HSEsol gives AlB2-type vanadium diboride [P6/mmm] a volume per atom of 7.5 Å^3/atom. In experiments on VB2 (P6/mmm), the volume is 7.93 Å³/atom (295 K, diffraction). LAK predicts that epsilon-iron monosilicide (remark: without LO-TO splitting) has a maximum zone-center phonon frequency (no LO-TO splitting) of 437 cm-1. In the lab, it shows a highest zone-centre phonon of 436 cm⁻¹ (cubic B20, Raman scattering). PBEsol gives BiPS4 (bismuth thiophosphate) [Ibca] a calculated energy gap of 1.29 eV. r2SCAN, Reuss's bound at 300 K predicts that Pt (platinum) has a bulk modulus B of 258 GPa. In experiments on it, the bulk modulus is 273 GPa (300 K, isothermal, Vinet equation-of-state fit to shock and static data). r2SCAN gives C15 CaAl2 [Fd-3m] a bulk modulus B of 62 GPa. In the lab, it shows a bulk modulus of 47 GPa. r2SCAN+rVV10 with independent particles and HSE06's gap, at 589 nm predicts that wurtzite CdS [P63mc] (on the r2SCAN+rVV10 structure) has a refraction index of 2.47 and an optical anisotropy Δn of 0.00350. Measurements on it find a refractive index of 2.6 (at 500 nm, 298 K) and a size of the birefringence of 0.018 (single crystal, at 650 nm). r2SCAN+rVV10 predicts that EuCdGeS4 [Ama2] has a volume per atom of 23.5 Å^3/atom. r2SCAN predicts that orthorhombic germanium selenide has a calculated min. direct gap of 1.12 eV. In experiments on it, the smallest direct gap is 1.21 eV (orthorhombic layered, 300 K, photoreflectance).